Calculated properties

| Compound | Symmetry | System | Method | Remark | Result | experiment |
|---|---|---|---|---|---|---|
| Pa3CsO2N4(001) surface | P4/mmm, No. 123 | - | r²SCAN+rVV10 | may be polar | γ_surf 1.1 J m⁻² | - |
| Hf3In3CuNa2S12 | P-1, No. 2 | - | r²SCAN+rVV10 | - | enthalpy of formation -1.3 eV atom⁻¹ | - |
| In5TlMg2Si2As2P8 | P-421m, No. 113 | - | DFT-r2SCAN | - | enthalpy of formation -0.4 eV atom⁻¹ | - |
| PbCa3Se4 | P2/c, No. 13 | - | DFT-r2SCAN | - | crystallographic density Dx 4.93 g/cm³; formation energy ΔEcp relative to the most competing phases 17 meV/atom; cohesive energy Ec 4.30 eV atom⁻¹ | - |
| AlBaC(10-17) surface | R-3m, No. 166 | - | r²SCAN+rVV10 | - | work function φ 2.7 eV | - |
| PtCaSiO5 | Pbam, No. 55 | - | DFT-r2SCAN | - | cell volume per atom 11 Å³/atom | - |
| Sc4Au3AgO8 | Pmma, No. 51 | - | DFT-HSE06 | - | net spin moment 0.0 μ_B/atom | - |
| WInBiO6 | Pca21, No. 29 | - | r²SCAN+rVV10 | - | net spin moment 0.0 μ_B/atom | - |
| LaCsS2 | P63/mmc, No. 194 | - | r²SCAN+rVV10 | - | cell volume per atom 32 Å³/atom | - |
| CdPbO2 | C2/c, No. 15 | - | DFT-r2SCAN | - | net spin moment 0.0 μ_B/atom | - |
| Ta5Ni13Pd2 | I4/m | - | DFT-r2SCAN | - | net spin moment 0.0 μ_B/atom | - |
| Sn2RbCsI5Br | Pmc21, No. 26 | - | r²SCAN+rVV10 | - | calculated Eg 1.0 eV | - |
| V5CuBiAg5Cs12Te24 | P1, No. 1 | - | r²SCAN+rVV10 | - | net spin moment 0.0 μ_B/atom | - |
| Si24O50 | R3m, No. 160 | - | DFT-r2SCAN | the magnetic order is undecided | largest atomic magnetic moment 0.58 μ_B; μ0M 0.01 T; energy by which FM order is favored over the best competing order 0.0 meV per magnetic atom | - |
| spinel Sc2ZnSe4(111) surface | - | slab: large | the study of adsorption in HSE06 (starting from r²SCAN's structures) | - | adsorption energy E_ads of CO calculated with the HSE06 hybrid functional -0.67 eV | - |
| TiNa8As4 | Fd-3m, No. 227 | - | DFT-r2SCAN | - | net spin moment 0.0 μ_B/atom | - |
| TaTi4C4 | I4/m, No. 87 | - | DFT-r2SCAN | - | net spin moment 0.0 μ_B/atom | - |
| Sc2Ti11Mo8Pt3B24 | Pmmm | - | DFT-r2SCAN | - | enthalpy of formation -0.9 eV atom⁻¹ | - |
| Ti8BaNa6O20 | R-3, No. 148 | - | r²SCAN+U | - | bulk modulus 93 GPa | - |
| KNaSbAsF10 | P1 | - | DFT-HSE06 | - | calculated smallest direct band-gap energy Eg,dir 4.79 eV; bandgap calculated with spin–orbit coupling (SOC) 4.74 eV | - |
| Al5Ir3Os | Cmmm, No. 65 | - | DFT-r2SCAN | - | cell volume per atom 14 Å³/atom | - |
| Ba3SnTe4 | R3m | - | DFT-HSE06 | - | calculated smallest direct band-gap energy Eg,dir 1.59 eV; bandgap calculated with spin–orbit coupling (SOC) 1.54 eV; crystallographic density Dx 5.06 g/cm³; formation energy ΔEcp relative to the most competing phases 11 meV/atom | - |
| Ni5TaTe2 | I4/mmm, No. 139 | - | r²SCAN+rVV10 | - | enthalpy of formation -0.3 eV atom⁻¹ | - |
| ditantalum carbide(110) surface | Pbcn, No. 60 | - | DFT-r2SCAN | - | work function φ 3.4 eV | - |
| W8Nb | I4/mmm, No. 139 | - | DFT-r2SCAN | - | net spin moment 0.0 μ_B/atom | - |
| Mg3Ag6P4S16 | Pc, No. 7 | - | DFT-HSE06 | - | calculated smallest direct band-gap energy Eg,dir 3.20 eV | - |
| bismuth cuprate | P4/ncc, No. 130 | - | DFT-HSE06 | - | largest atomic magnetic moment 0.71 μ_B; μ0M 0.00 T; energy by which FM order is favored over the best competing order -4 meV per magnetic atom | ordered moment = 0.93 μB (for Cu, 1.5 K, neutron powder diffraction) |
| Sc9W4O26 | C2/m | - | r²SCAN+U | - | enthalpy of formation -3.2 eV atom⁻¹ | - |
| Cs3TaTe4 | Pnma | (100) surface | r²SCAN+rVV10 | - | γ_surf 0.3 J m⁻² | - |
| Sn2CaBa(120) surface | Pmn21, No. 31 | - | DFT-r2SCAN | - | work function φ 3.3 eV | - |
| CuBSeS | Pna21, No. 33 | - | DFT-r2SCAN | - | crystallographic density Dx 4.99 g/cm³; formation energy ΔEcp relative to the most competing phases 42 meV/atom; cohesive energy Ec 4.19 eV atom⁻¹ | - |
| WSiP3(0001) surface | P-3m1, No. 164 | - | DFT-r2SCAN | - | γ_surf 0.0 J m⁻² | - |